Task: estimate the DFT-LDA result for ordered SnSe0.5Te0.5 (space group Cm) (in the Pb2SeTe lattice) (remark: doubtful: the gap is so narrow that the bands may be inverted).
Answer: m_e* 0.17 m_0

Task: estimate the r2SCAN meta-GGA result for W2Pt3 (space group I4/mmm).
Answer: mass density 20.60 g/cm3, average distance from each atom to its closest neighbor 2.734 Å, unit-cell parameter a 2.746 Å, length of lattice vector c 20.37 Å and ⟨d⟩ from the W site to its 12 NNs 2.772 Å

Task: estimate the r2SCAN meta-GGA result for ordered Hf0.5Zr0.5W2 (space group F-43m).
Answer: heat of formation -0.15 eV atom⁻¹

Task: estimate the HSE06 hybrid DFT result for Ti2Si2O7 (space group C2/m) (+0.75% [010] uniaxial strain).
Answer: net spin moment 0.18 μB per atom

Task: estimate the optB88-vdW result for Ta2VSnSe8 (space group P3m1) (-2% [11-20] uniaxial strain).
Answer: net spin moment 0.09 μB per atom

Task: estimate the OFR2 result for Ta6PdPt (space group Pm-3).
Answer: mean density of states in a window of roughly ±0.2 eV centred on E_F 1.050 states/eV per atom

Q: What does HSE03 give for NbV2S2Se4 (space group P3m1) (FM state)?
A: The largest single-site spin moment (m_max) is 1.261 μB.

Q: What does PET-MAD-S 1.6 (machine-learned potential) give for ScInSi2O7 (space group Imma) ((001) biaxial strain, ε = -2%)?
A: The E_strain is 13.30 meV/atom and the mean biaxial stress (tension positive) is -11.78 GPa.

Q: What does DFT-LDA give for Sn2TiS6 (space group P-31m)?
A: The Hill shear modulus is 23.42 GPa, the polycrystalline Young's modulus (Hill) is 59.64 GPa, the elastic modulus C11 is 123.0 GPa, the elastic modulus C12 is 40.22 GPa, the elastic modulus C13 is 24.54 GPa and the elastic modulus C33 is 39.05 GPa.

Q: What does PET-OMAD-S (machine-learned potential) give for Li3AgY4Se8 (space group P-3m1)?
A: The volume per atom is 22.6 Å3/atom.

Q: What does GGA-PBEsol give for BeSiSb2 (space group Fdd2)?
A: The computed VBM–CBM gap is 0.32 eV.

Q: What does HSE06+D3 give for Ga3Se2S (space group P3m1) ((0001) biaxial strain, ε = +0.75%) (remark: doubtful: the cell may not be fully relaxed)?
A: The computed VBM–CBM gap is 1.71 eV.

Q: What does r2SCAN meta-GGA give for Be2Ge2P3Bi (space group C2)?
A: The ⟨d⟩ from the Bi site to its 4 NNs is 2.556 Å.

Q: What does GGA-PBEsol give for Co6PtPd (space group P4/mmm) (+3.6% [110] uniaxial strain)?
A: The mean density of states in a window of roughly ±0.2 eV centred on E_F is 1.170 states/eV per atom, the spin polarization near the Fermi level is -71.99 %, the largest single-site spin moment (m_max) is 1.790 μB and the longitudinal stress in uniaxial tension (+) or compression (−) is 8.836 GPa.

Task: estimate the HSE06 hybrid DFT result for Mg8SnSi3O16 (space group Pm).
Answer: computed VBM–CBM gap 5.37 eV

Q: What does r2SCAN meta-GGA give for LaYSn2Sb2O12 (space group P31m) ((0001) biaxial strain, ε = +2.25%)?
A: The mean biaxial stress (tension positive) is 6.292 GPa.

Task: estimate the GGA-PBEsol result for LaFeC2 (space group Cc).
Answer: mean density of states in a window of roughly ±0.2 eV centred on E_F 0.643 states/eV per atom, spin polarization near the Fermi level -68.96 % and largest single-site spin moment (m_max) 1.012 μB

Task: estimate the r2SCAN+D3(BJ) result for WO2 (space group R3m).
Answer: volume per atom 11.4 Å3/atom
Experimentally, WO2 (P21/c) has a volume of 11.09 Å³/atom (diffraction).

Task: estimate the GGA-PBEsol result for In3Al2BP6 (space group P3m1).
Answer: heat of formation -0.16 eV atom⁻¹

Task: estimate the r2SCAN meta-GGA result for Zr2OsSi2 (space group C2/m).
Answer: volume per atom 17.1 Å3/atom

Task: estimate the HSE06 hybrid DFT result for Cs2PdF3Br (space group Amm2).
Answer: volume per atom 27.4 Å3/atom

Q: What does rev-vdW-DF2 give for 4H-SnS2 (+1% [11-20] uniaxial strain)?
A: The volume per atom is 23.2 Å3/atom.

Task: estimate the r2SCAN meta-GGA result for La2Cu2AlGa5 (space group Amm2) (-2.4% uniaxial strain along [001]).
Answer: d_max from Al to its first coordination shell 2.657 Å and mean ε_trans 0.956 %

Q: What does HSE06 hybrid DFT give for In2WBr6 (space group Fm-3m)?
A: The heat of formation is -0.55 eV atom⁻¹.